compound; symmetry; system; functional; remark; highest zone-center phonon frequency [cm-1]; experimental value
Li2H4O2BrI; Pmm2; uniaxially strained by -1% along [001]; r2SCAN+D3(BJ); without LO-TO splitting; 3566; -
ordered Sn0.1Si0.3Ge0.6; Cm; [010]–[100] shear strain: +3.38%; GGA-PBEsol; without LO-TO splitting; 392; -
K2CdSnS4; C2; uniaxial [010] strain of +1.6%, laterally clamped; GGA-PBEsol; without LO-TO splitting; 343; -
Al2B2P3As; P3m1; [0001]–[11-20] shear strain: +3%; PET-OMat-S (machine-learned potential); without LO-TO splitting; 712; -
La3Rh2In3; P-62m; -; PET-OMAD-S (machine-learned potential); without LO-TO splitting; 144; -
antimonselite (Sb2Se3); -; (010) in-plane biaxial strain of -3%, no out-of-plane cell relaxation; SevenNet-0+D3(BJ) (machine-learned potential); without LO-TO splitting; 198; Sb2Se3 (Pnma): highest zone-centre phonon 213 cm⁻¹ (at 300 K, by Raman spectroscopy, on a single crystal)
HfNiSi2; Pmn21; -; GGA-PBEsol; without LO-TO splitting; 413; -
MgHfSb; P4/nmm; -; PET-OMAD-S (machine-learned potential); without LO-TO splitting; 235; -
PbCd2Te3; Imm2; -; MACE-MPA-0 (machine-learned potential); without LO-TO splitting; 123; -
ZrN; P-62m; +2.4% (0001) biaxial strain; GGA-PBEsol; without LO-TO splitting; 628; -
LiO; P4_2/mnm; uniaxial [100] strain of +1.6%, laterally clamped; AM05; without LO-TO splitting; 862; unstrained LiO (P63/mmc): highest zone-centre phonon 790 cm⁻¹ (powder, Raman)
Ba2CuZn; R3m; -; GGA-PBEsol; without LO-TO splitting; 150; -
Ca2CuAuN; P4/mmm; -; HSE06 hybrid DFT; without LO-TO splitting; 602; -
ordered In0.5Ga0.25Al0.25Sb; P-4m2; -; DFT-LDA; without LO-TO splitting; 315; -
Ga4AlPAs4; R3m; -1.5% biaxial strain in the (0001) plane; PET-OMat-S+D3(BJ) (machine-learned potential); without LO-TO splitting; 442; -
LaRhH6; R-3m; -; r2SCAN meta-GGA; without LO-TO splitting; 2012; -